Computed values

1. rhombohedral PtAg in R-3m, biaxial ε∥ = +0.5%, (0001) plane: MS1 atomic volume 16 Å³/atom
2. Ba5Bi4 in Cmce, at 0.5 GPa: r2SCAN atomic volume 43 Å³/atom
3. monoclinic Be2Ge2P3Bi in C2: HSE06 atomic volume 19 Å³/atom
4. triclinic In3TeSeS2 in P1: r2SCAN atomic volume 25 Å³/atom
5. triclinic SrCaPd2CuGe3 in P1: MACE-MPA-0 (machine-learned potential) atomic volume 21 Å³/atom
6. orthorhombic GaSc3N4 in Imm2: PBEsol atomic volume 13 Å³/atom
7. monoclinic C13H10N4Te5 in C2, biaxial ε∥ = +0.75%, (010) plane: r²SCAN+D3(BJ) atomic volume 15 Å³/atom
8. monoclinic Tl2Ti2O7 in C2/m: PBEsol atomic volume 15 Å³/atom
9. monoclinic Y2Re2CSi2 in C2/m, at p = 3 GPa: PBEsol atomic volume 16 Å³/atom
10. AgTaO3 in C2/m: r2SCAN atomic volume 13 Å³/atom; vs measured: AgTaO3 (R3c): volume = 12.10 Å³/atom (diffraction)
11. orthorhombic Zr2Fe8SiGe3 in Amm2, ferromagnetic configuration: PBEsol atomic volume 13 Å³/atom
12. tetragonal In3GaAs3P in P4/mmm, biaxial ε∥ = -2.4%, (001) plane: MACE-MPA-0 (machine-learned potential) atomic volume 21 Å³/atom
13. LiAlO2 in I-42d, I-42d order: MACE-MPA-0 (machine-learned potential) atomic volume 11 Å³/atom; vs measured: LiAlO2 (P41212): volume = 10.52 Å³/atom (diffraction)
14. hexagonal MgZnSe2 in P-6m2: PBEsol atomic volume 23 Å³/atom
15. cubic AgSnBi in P-43m: SevenNet-0 (machine-learned potential) atomic volume 28 Å³/atom
16. hexagonal Ca3N2 in P63/mmc: PBEsol atomic volume 19 Å³/atom
17. triclinic C10H8Br2Cl2Sb2Pt in P-1: rVV10 atomic volume 15 Å³/atom
18. BaSrIrMg in R3m, +1.2% biaxial strain in the (0001) plane: r2SCAN atomic volume 38 Å³/atom
19. orthorhombic NiAgCuAl in Pmmm, biaxial ε∥ = +2%, (001) plane: mBEEF atomic volume 13 Å³/atom
20. trigonal CoPdAu2In in P3m1, -1% uniaxial deformation along [0001]: HSE06 atomic volume 18 Å³/atom
21. orthorhombic C2HgN2O2 in Cmce: PET-OMat-S+D3(BJ) (machine-learned potential) atomic volume 16 Å³/atom
22. HfWSe4 in P2/m: r²SCAN+rVV10 atomic volume 22 Å³/atom
23. RbRuF6 in R-3m: PET-OMat-S (machine-learned potential) atomic volume 18 Å³/atom
24. Ba2SrI6 in P-62m: SevenNet-l3i5 (machine-learned potential) atomic volume 42 Å³/atom
25. perovskite LaInO3, biaxial ε∥ = +2.4%, (001) plane: PET-OMAD-S (machine-learned potential) atomic volume 15 Å³/atom; vs measured: unstrained LaInO3 (Pnma): volume = 13.97 Å³/atom (295 K, diffraction)
26. orthorhombic Nb2Ni in Fmmm, atomic ordering with Fmmm symmetry: r2SCAN atomic volume 15 Å³/atom
27. rhombohedral Mg2ZrTiO6 in R3, biaxial ε∥ = -2.4%, (11-20) plane: CHGNet 0.3.0 (machine-learned potential) atomic volume 11 Å³/atom
28. Ba3Mg2Cu2Bi4 in P-3m1: SevenNet-l3i5+D3(BJ) (machine-learned potential) atomic volume 32 Å³/atom
29. monoclinic Cr3WB4 in Pc: PBEsol atomic volume 9 Å³/atom
30. hexagonal SiO2 in P6322: HSE06 atomic volume 16 Å³/atom; vs measured: SiO2 (P3221): volume = 12.56 Å³/atom (298 K, diffraction)
31. orthorhombic Pd3Al5 in Pmmm: MS-PBEl atomic volume 15 Å³/atom
32. monoclinic Ni3Ag6In2 in C2/m: r²SCAN+rVV10 atomic volume 16 Å³/atom